Simulation summary

crystal  symmetry  system  measured  method  remark  result
Ga2PAs  P-4m2  -  -  PBEsol  -  volume 21.3 Å³/atom
delta1-molybdenum mononitride  -  -  -  r²SCAN  without LO-TO splitting  top optical phonon 498 cm-1
gamma-silicon nitride  -  at 4.5 GPa  Si3N4 (P63/m) at ambient pressure: volume = 10.39 Å³/atom (200 K, diffraction)  PBEsol  -  volume 8.2 Å³/atom
WMoS$_{4}$  -  2D slab, +1.5% biaxial strain in its plane  -  Stillinger-Weber (force field)  without LO-TO splitting  top optical phonon 498 cm-1
MnAl2O4 spinel  Fd-3m  -  ordered moment = 3.91 μB (cubic, for Mn, 4.2 K)  PBEsol  -  largest spin moment on one atom 4.327 μB
ScGaO$_{3}$  No. 155  +2.4% biaxial strain in the (0001) plane  -  SevenNet-l3i5 (machine-learned potential)  without LO-TO splitting  top optical phonon 602 cm-1
α-germanium telluride  -  -0.8% biaxial strain in the (0001) plane  -  HSE06  -  theoretical smallest direct gap 0.720 eV
Ge3Si  P3m1  -1.2% biaxial strain in the (0001) plane  -  PBEsol  -  strain normal to the (0001) plane 0.428 %
HfZr  P-6m2  +2% biaxial strain in the (0001) plane  -  PBEsol  -  volume 22.6 Å³/atom
Cs$_{2}$MnGe$_{3}$O$_{9}$  No. 176  -  -  PBE+U  -  lattice constant a 7.221 Å; lattice constant c 10.43 Å
TaNbN$_{2}$  No. 156  -  -  rSCAN  doubtful: it includes the strain energy of another functional's geometry  energy of formation -0.95 eV/atom
Li2TaNbSe6  R3  -  -  PBE  -  volume 22.9 Å³/atom
Ni$_{2}$GeSi  No. 31  -  -  LDA  doubtful: it includes the strain energy of another functional's geometry  energy of formation -0.46 eV/atom
Ag2Co3  R-3m  on the lattice of Ag2Cu3  -  PBEsol  -  net moment 1.03 μB/atom
ScGaAl$_{2}$O$_{6}$  No. 146  +3% biaxial strain in the (0001) plane  -  CHGNet 0.3.0 (machine-learned potential)  without LO-TO splitting  top optical phonon 664 cm-1
Pb2TiHfO6  P4/mmm  -  -  PBEsol  -  theoretical band gap 1.61 eV
low-cristobalite aluminum phosphate  No. 20  -  AlPO4 (phase not stated): formation enthalpy = -1733.8 kJ/mol (single crystal, 298 K)  MACE-MPA-0 (machine-learned potential)  -  energy of formation -2.84 eV/atom
TaTiRu$_{2}$Co$_{2}$  No. 44  -3% biaxial strain in the (010) plane  -  r²SCAN  -  longest distance from Ru to its first shell of neighbours 2.895 Å; strain normal to the (010) plane 3.061 %
SnSi2CGe2  Imm2  +2.4% biaxial strain in the (010) plane  -  PBE  -  lattice constant a 3.929 Å; lattice constant b 11.20 Å; lattice constant c 5.549 Å; density 4.518 g/cm³; mean distance to the nearest neighbour 2.153 Å; shortest distance from C to its first shell of neighbours 1.899 Å
W2S3Se  P3m1  +2.4% biaxial strain in the (0001) plane, other dimensions held  -  PBE+D3(BJ)  -  theoretical band gap 0.56 eV
cristobalite-type boron arsenate  -  -  -  PBE+D3  doubtful: it includes the strain energy of another functional's geometry  energy of formation -1.67 eV/atom
InAl$_{2}$NP$_{2}$  No. 156  -  -  PET-MAD-S 1.6+D3(BJ) (machine-learned potential)  -  volume 18.4 Å³/atom
BaPbZr2O6  Amm2  +4.5% biaxial strain in the (001) plane  -  MACE-MPA-0+D3(BJ) (machine-learned potential)  -  energy relative to the unstrained cell 47.78 meV/atom; mean in-plane stress, positive in tension 10.68 GPa
TaNbSe$_{8}$  No. 89  -  -  PBEsol  -  volume 22.1 Å³/atom